monoclinic CsLi$_{2}$S$_{3}$H$_{3}$ (P2$_{1}$/m)
functional: r2SCAN
E$_{f}$: -0.90 eV atom⁻¹

cubic Ca$_{24}$Sr$_{5}$ (I-43m)
functional: r2SCAN
cell volume per atom: 45.9 Å3/atom

monoclinic ThKCl$_{5}$ (C2/c)
functional: r2SCAN+rVV10
NN Th–Cl separation: 2.63 angstrom
NN K–Cl separation: 3.12 angstrom

monoclinic IrInO$_{4}$ (P2/c)
functional: r2SCAN
net magnetization: 0.00 μB per atom

orthorhombic SnSc$_{4}$GeN (Cmcm)
functional: r2SCAN
Fermi-level density of states g(E$_{F}$) in the presence of SOC: 0.71 per eV per atom

CuHAsO4·H2O (P-1)
functional: r2SCAN+rVV10
E$_{f}$: -1.12 eV atom⁻¹
expt.: formation enthalpy -1112 kJ/mol for CuAsO5H3 (triclinic geminite, powder, 298.15 K, acid-solution calorimetry)

hexagonal Y$_{2}$SrSi$_{6}$ (P6/mmm)
functional: r2SCAN
hyperbolic spectral bandwidth Δ(ħω): 0.00 eV
mean interband ε″ (800–2500 nm): 49

tetragonal ZrCaAs (I4/mmm)
functional: r2SCAN
EFG V$_{zz}$ (Ca): -1.49 ×10²¹ V/m²
Ca quadrupolar asymmetry parameter η$_{Q}$: 0.00
Ca quadrupolar coupling constant C$_{Q}$ (absolute value): 1.47 MHz
highest nuclear quadrupole resonance frequency of calcium: 0.315 MHz
EFG V$_{zz}$ (Zr): -1.02 ×10²¹ V/m²
Zr quadrupolar asymmetry parameter η$_{Q}$: 0.36